DFT results

c-boron nitride, +3% biaxial strain in the (111) plane, other dimensions held by PBEsol (remark: without LO-TO splitting) -> top optical phonon 1029 cm-1; vs expt.: unstrained BN (F-43m): highest zone-centre phonon 1054 cm⁻¹
Sn₂HfSiO₈ in P2/m, no. 10 by SevenNet-l3i5 (machine-learned potential) -> volume 11.4 Å³/atom
niobium ditelluride, two-dimensional structure by PET-MAD-S 1.6 (machine-learned potential) (remark: without LO-TO splitting) -> top optical phonon 268 cm-1
Sn₃CdO₄ in P4mm, no. 99 by rev-vdW-DF2 -> volume 18.0 Å³/atom
Al₃InO₆ in Cm, no. 8, +1% biaxial strain in the (001) plane by PBE+D3(BJ) -> hole mass (harmonic mean over directions) 2.886 m_e, energy relative to the unstrained cell 1.889 meV/atom, mean in-plane stress, positive in tension 2.836 GPa
arsenic(III) sulfide in C2/m, no. 12 by SevenNet-l3i5+D3(BJ) (machine-learned potential) -> lowest optical phonon at the zone centre (negative if imaginary) 62.41 cm⁻¹
lithium hydroxide in R3m, no. 160 by GW (G₀W₀@PBE) -> calculated smallest direct gap 7.753 eV
PdPtFe₂ in P4/mmm, no. 123, -3% biaxial strain in the (100) plane by EAM (force field) -> energy relative to the unstrained cell 14.01 meV/atom, mean in-plane stress, positive in tension -6.041 GPa
Ni₂GeSi in P2₁, no. 4, -1.2% biaxial strain in the (001) plane by LDA -> density of states within about 0.2 eV of the Fermi level 0.369 states/eV per atom
Ta₃Mn₃YGe₆ in P6mm, no. 183 by PET-OMat-S (machine-learned potential) -> bulk modulus 125 GPa
CdMnBa₂O₄ in P4/mmm, no. 123, -2.4% biaxial strain in the (001) plane by PBEsol (remark: doubtful) -> energy relative to the unstrained cell 13.16 meV/atom
PbSnSSe in Pm, no. 6, -2.25% uniaxial strain along [010] by rev-vdW-DF2 -> lattice constant a 4.438 Å, lattice constant b 4.105 Å, lattice constant c 11.74 Å, density 6.785 g/cm³, mean distance to the nearest neighbour 2.733 Å, shortest distance from Sn to its first shell of neighbours 2.593 Å
VMgPCl in P4/mmm, no. 123, -0.75% biaxial strain in the (001) plane by PBEsol -> net moment 0.00 μB/atom
Cu₂CaO₂ in I4₁/amd, no. 141 by PBE -> static permittivity 45.8
V₂HgPt₂O₈ in Fddd, no. 70 by PBE+U -> volume 14.5 Å³/atom
MgPd in R-3m, no. 166 by PBE -> volume 17.2 Å³/atom; vs expt.: MgPd (Pm-3m): volume 15.19 Å³/atom (diffraction)
Ag₂Nb in I4/mmm, no. 139, at 9 GPa by PBEsol -> volume 15.9 Å³/atom
AgAl3 in C2/m, +1.6% biaxial strain in the (001) plane by PBEsol -> longest distance from Al to its first shell of neighbours 2.969 Å, strain normal to the (001) plane -1.316 %
GaIn₂LuO₆ in R3, no. 146 by MACE-MPA-0 (machine-learned potential) -> energy of formation -2.28 eV/atom
manganese phosphorus trisulfide in C2/m, no. 12 by LDA -> largest spin moment on one atom 4.045 μB; vs expt.: ordered moment 4.43 μB (monoclinic layered, antiferromagnetic, for Mn, neutron powder diffraction)
Cd₂STe in P3m1, no. 156, +3% biaxial strain in the (0001) plane, other dimensions held by Stillinger-Weber (force field) -> lowest optical phonon at the zone centre (negative if imaginary) 70.62 cm⁻¹
Pb2FeN2 in I4/mmm by rev-vdW-DF2 -> volume 18.8 Å³/atom
AlGa₃N₂P₂ in Cm, no. 8 by SCAN -> density of states within about 0.2 eV of the Fermi level 0.065 states/eV per atom
MoWSe₄, two-dimensional structure by PBE0@PBE -> electron affinity 2.97 eV